Calculated properties

When PtAu₂Zn intermetallic (space group I-4m2, #119) is calculated with MACE-MPA-0 (machine-learned potential), the V/N is 16.5 A^3/atom. When Au₃Ag₃Al₂ intermetallic (space group P-62m, #189) is calculated with HSE06 hybrid DFT, the theoretical band gap is 0.00 eV. When HfRuSn (space group F-43m) is calculated with DFT (PBEsol) (remark: without LO-TO splitting), the maximum zone-center phonon frequency (no LO-TO splitting) is 161 cm-1. We ran r2SCAN+D3(BJ) on LiInSSe (space group I2₁2₁2₁, #24) (+3% uniaxial strain along [100]) (remark: without LO-TO splitting) and found that its maximum zone-center phonon frequency (no LO-TO splitting) is 363 cm-1. We ran r2SCAN meta-GGA on SrMgZnIn2 (space group I-4m2) and found that its ρ0 × λ (∥ c) is 13.19 10⁻¹⁶ Ω m². We ran DFT (PBEsol) on sodium thallium gold telluride (NaTlAu₂Te₂) (space group P-3m1, #164) and found that its elastic modulus C44 is 9.87 GPa, its isotropic Poisson ratio (VRH) is 0.343, its longitudinal sound velocity vl (polycrystalline) is 2.491 km/s, its transverse acoustic velocity vT in polycrystalline form is 1.217 km/s and its Debye temperature (elastic) is 135.2 K. We ran DFT (PBEsol) on titanium vanadium boride (TiVB₄) (space group Immm, #71) and found that its electron-phonon resistivity at 300 K is 6.8 μΩ·cm. When Ba₂CaAu intermetallic (space group P4/mmm, #123) (on the lattice of Ba2SrAu) is calculated with r2SCAN meta-GGA, the average DOS within approximately ±0.2 eV of the Fermi level is 1.070 states/eV per atom, the Fermi velocity averaged over the Fermi surface is 3.357 10⁵ m/s, the orientationally averaged unscreened plasma frequency is 3.175 eV, the basal-plane Drude plasma energy ħω_p is 3.222 eV, the free-carrier plasma energy in the c direction is 3.077 eV and the direction-averaged ρλ is 20.34 10⁻¹⁶ Ω m². When YHfB4 (space group P6/mmm) (1 + 1 superlattice) is calculated with DFT (PBEsol), the E_f is -0.87 eV/atom. We ran evGW0@r2SCAN on ordered Na₀.₅Li₀.₅BeSb (space group P-3m1, #164) (+3.6% uniaxial strain along [11-20]) and found that its theoretical band gap is 1.34 eV. We ran HSE06 hybrid DFT on silicon(IV) oxide (space group P1, #1) (remark: doubtful: it includes the strain energy of another functional's geometry) and found that its E_f is -2.89 eV/atom. As measured, SiO2 (amorphous) has a formation enthalpy of -903.49 kJ/mol (298.15 K). When barium zinc fluoride (Ba₂ZnF₆) (space group P-3m1, #164) is calculated with AFQMC, the E_coh is 4.789 eV/atom. When NbRuIrCo intermetallic (space group Pmmm, #47) (at 3 GPa) is calculated with r2SCAN meta-GGA, the a is 3.751 Å, the cell length b is 3.779 Å, the c lattice constant is 3.841 Å, the volumetric mass density is 13.57 g cm⁻³, the average distance from each atom to its closest neighbor is 2.663 Å and the shortest Ru nearest-neighbour distance is 2.663 Å. We ran r2SCAN meta-GGA on FeSi2 (space group Fmmm) and found that its average DOS within approximately ±0.4 eV of the Fermi level is 0.250 states/eV per atom, its largest normal-mode wavenumber at the simulation cell's Brillouin-zone center is 426.7 cm-1 and its maximum atom-resolved spin moment is 1.449 Bohr magnetons. When indium gallium aluminum antimonide (InGa₂Al₃Sb₆) (space group P3m1, #156) (at 1 GPa) is calculated with DFT (PBEsol) (remark: doubtful: the gap is so narrow that the bands may be crossed or inverted), the theoretical direct gap Eg,dir is 0.108 eV. We ran AM05 on Zr₂SiSb₃ (space group P-4m2, #115) (remark: doubtful: it includes the strain energy of another functional's geometry) and found that its E_f is -0.65 eV/atom. When NbW3 (space group P4/mmm) is calculated with HSE06 hybrid DFT, the V/N is 16.2 A^3/atom. When Nb₅Mo₃ intermetallic (space group Cmmm, #65) (on the lattice of V5Mo3) is calculated with r2SCAN meta-GGA, the electron-phonon resistivity at 300 K is 4.0 μΩ·cm. When ordered ZrAl₀.₅In₀.₅ (space group I4/mmm, #139) is calculated with DFT (PBEsol), the direction-averaged ρλ is 12.88 10⁻¹⁶ Ω m², the resistivity–mean free path product in the basal plane is 10.53 10⁻¹⁶ Ω m², the ρ0 × λ (∥ c) is 23.28 10⁻¹⁶ Ω m², the isotropic Poisson ratio (VRH) is 0.291, the longitudinal sound velocity vl (polycrystalline) is 5.145 km/s and the transverse acoustic velocity vT in polycrystalline form is 2.795 km/s. We ran PET-MAD-S 1.6 (machine-learned potential) on ordered Ga₂.₅Al₀.₅N₂As (space group P3m1, #156) and found that its V/N is 14.4 A^3/atom. We ran r2SCAN meta-GGA on CdZn₂S₂Se (space group C222, #21) and found that its V/N is 20.2 A^3/atom. When TiRuW2N4 (space group Pmm2) is calculated with DFT (PBEsol), the V/N is 10.0 A^3/atom. We ran PBEsol+D3+SOC on cesium gold arsenide (Cs₂AuAs) (space group Cmcm, #63) and found that its orientationally averaged effective hole mass (harmonic average) is 0.844 mₑ. We ran DFT (PBEsol) on niobium nickel silicide (Nb₂NiSi₂) (space group Immm, #71) and found that its wavenumber of the lowest-lying optical phonon at the Brillouin zone centre (negative if imaginary) is 122.2 cm-1. We ran SevenNet-l3i5 (machine-learned potential) on Ti₂Ag₃ intermetallic (space group C2/m, #12) and found that its isotropic shear modulus μ (Hill approximation) is 30.96 GPa, its isotropic Young's modulus in the Voigt–Reuss–Hill (VRH) scheme is 85.20 GPa, its isotropic Poisson ratio (VRH) is 0.376, its longitudinal sound velocity vl (polycrystalline) is 4.391 km/s, its transverse acoustic velocity vT in polycrystalline form is 1.957 km/s and its Debye temperature (elastic) is 254.5 K. When ordered InP₀.₂As₀.₂Sb₀.₆ (space group Imm2, #44) is calculated with r2SCAN meta-GGA, the E_f is -0.27 eV/atom. When tetragonal rutile vanadium(IV) oxide (+1.5% biaxial strain in the (110) plane, other dimensions held) is calculated with r2SCAN meta-GGA, the average DOS within approximately ±0.2 eV of the Fermi level is 0.478 states/eV per atom, the degree of spin polarisation around EF is 100 %, the maximum atom-resolved spin moment is 1.002 Bohr magnetons, the strain energy is 8.517 meV atom⁻¹ and the mean in-plane stress σ∥ (positive = tensile) is 8.848 GPa. We ran HSE06 hybrid DFT on ZrMoSe4 (space group Pmmn) and found that its theoretical band gap is 0.00 eV. When LaAuCuGa intermetallic (space group R3m, #160) is calculated with HSE06 hybrid DFT, the average DOS within approximately ±0.2 eV of the Fermi level is 0.452 states/eV per atom and the Fermi velocity averaged over the Fermi surface is 5.196 10⁵ m/s. We ran vdW-DF-C09 on alpha-silver gallate (-3% biaxial strain in the (0001) plane) and found that its theoretical direct gap Eg,dir is 1.597 eV. Measurements on unstrained AgGaO2 (Pna21) find a band gap of 2.2 eV (powder). We ran r2SCAN meta-GGA on B1 carborundum and found that its V/N is 8.2 A^3/atom. As measured, SiC (24-layer polytype, R3m) has a volume of 10.37 Å³/atom (diffraction). When KBrCl₂ (space group R-3m, #166) is calculated with DFT-LDA, the orientationally averaged effective hole mass (harmonic average) is 1.347 mₑ, the isotropic shear modulus μ (Hill approximation) is 7.72 GPa, the isotropic Young's modulus in the Voigt–Reuss–Hill (VRH) scheme is 20.79 GPa, the elastic modulus C11 is 35.95 GPa and the elastic modulus C12 is 20.95 GPa.